Simulation summary

## GaInLi2Te4 (#82)
HSEsol results
volume per atom: 30.6 A^3/atom

## Cs2NaInH6 (P-3m1)
r²SCAN results
volume per atom: 17.8 A^3/atom

## Pu2C3-type diyttrium tricarbide
r²SCAN results
volume per atom: 14.0 A^3/atom

## Bi3Ba2 (#71)
PBE results
volume per atom: 39.7 A^3/atom
measured: volume 38.43 Å³/atom (293 K, diffraction)

## Hg2Cu9S7 (#5)
r²SCAN results
volume per atom: 17.3 A^3/atom

## NaFeAs (P-62m)
r²SCAN results
volume per atom: 17.7 A^3/atom

## CrK2Cl6 (#139)
r2SCAN+U results
volume per atom: 25.4 A^3/atom

## gallium(III) phosphate (#63)
PBE results
volume per atom: 10.8 A^3/atom
measured: GaPO4 (P3121): volume 12.60 Å³/atom (173 K, diffraction)

## Hg3Te2At2 (R-3m)
r2SCAN+rVV10 results
volume per atom: 37.5 A^3/atom

## TiGeSiO6 (#9)
HSE06 results
volume per atom: 16.8 A^3/atom

## SnCo4MnZr2 (#141)
PBE results
volume per atom: 14.8 A^3/atom

## Ta3NiS6 (#193)
r2SCANh results
volume per atom: 17.4 A^3/atom

## Sn3RhRb (#194)
r2SCAN+rVV10 results
volume per atom: 25.4 A^3/atom

## NaLaFe4P4 (P4/mmm)
r2SCAN+rVV10 results
volume per atom: 16.3 A^3/atom

## LiK4IO6 (#12)
r²SCAN results
volume per atom: 15.6 A^3/atom
measured: LiK4IO6 (Pbca): volume 15.27 Å³/atom (diffraction)

## Pd2GaSi (P63/mmc)
r²SCAN results
volume per atom: 15.3 A^3/atom

## Sn2TlRbSe6 (#1)
r2SCAN+rVV10 results
volume per atom: 31.6 A^3/atom

## AlCoY2O6 (#14)
PBE results
volume per atom: 10.4 A^3/atom

## GdCs5O3S (#1)
PBE results
volume per atom: 35.0 A^3/atom

## TiZrMg2O6 (#146)
r²SCAN results
volume per atom: 10.9 A^3/atom

## ZnSiO6H6 (#4)
r2SCAN+rVV10 results
volume per atom: 6.8 A^3/atom

## Sn2Ir2ZrHf (#174)
r²SCAN results
volume per atom: 19.1 A^3/atom

## PtBi2O2Se2 (#71)
HSE06+D3 results
volume per atom: 18.6 A^3/atom

## IrAsS (#29)
PBE results
volume per atom: 16.6 A^3/atom

## Pb6RhLi (#148)
r²SCAN results
volume per atom: 27.9 A^3/atom

## Gd2Mo2C3 (C2/m)
PBE results
volume per atom: 15.2 A^3/atom
measured: volume 15.07 Å³/atom (293 K, diffraction)

## antiperovskite SnCa3N
r2SCAN+rVV10 results
volume per atom: 23.1 A^3/atom

## barium zinc oxysulfide (#63)
PBE results
volume per atom: 19.9 A^3/atom
measured: volume 19.47 Å³/atom (240 K, diffraction)

## V2LiF6 (#146)
r2SCAN+U results
volume per atom: 11.6 A^3/atom

## Pt3Ca2O8 (#166)
r²SCAN results
volume per atom: 13.2 A^3/atom
measured: volume 13.13 Å³/atom (diffraction)

## VCa2Cl6 (#148)
PBE results
volume per atom: 30.0 A^3/atom

## NbFePb2O6 (#38)
r2SCAN+U results
volume per atom: 13.6 A^3/atom